Calculated properties

| compound | symmetry | system | method | cell volume per atom [A^3/atom] | measured |
|---|---|---|---|---|---|
| scandium gallium oxide Sc3GaO | Pm-3m | - | r2SCAN | 16.3 | - |
| Ta2W5 intermetallic | R-3m | - | PBEsol | 16.1 | - |
| ordered K0.5Rb0.5AgO2 | Amm2 | - | AM05 | 20.3 | - |
| Mg6GeO8 | Fm-3m | (001) in-plane biaxial strain of -4.5% | r2SCAN | 9.2 | - |
| HfPt2Au intermetallic | I4/mmm | - | HISS+SOC | 16.4 | - |
| InAlSb2 | P3m1 | +1.5% biaxial strain in the (11-20) plane | PET-MAD-S 1.6 (machine-learned potential) | 32.7 | - |
| VAl2W3 intermetallic | P4/mmm | - | r²SCAN+SOC | 14.9 | - |
| cadmium beryllium zinc sulfide CdBeZn2S4 | P3m1 | - | LDA | 18.5 | - |
| ordered AlP0.5As0.5 | R-3m | (0001) in-plane biaxial strain of +1.6% | r²SCAN-L | 17.4 | - |
| scandium cobalt nickel boride ScCoNiB2 | I-4m2 | - | r²SCAN+rVV10 | 10.0 | - |
| sodium thallium selenide NaTlSe2 | R-3m | - | PBEsol | 25.0 | - |
| B2S3 | Cmc21 | -0.5% axial strain in the [100] direction | r2SCAN | 14.3 | unstrained B2S3 (P21/c): volume = 20.04 Å³/atom (diffraction) |
| GaBAs2 | R3m | - | r2SCAN | 18.1 | - |
| ordered CdS0.5Te0.5 | I41/amd | - | r2SCAN | 24.3 | - |
| Si3Ge2Sn | P3m1 | -0.8% uniaxial strain along [0001] | HSE06 | 23.0 | - |
| ordered Hf0.5Zr0.5RuSb | P-4m2 | +1.2% axial strain in the [110] direction | HSEsol | 20.2 | - |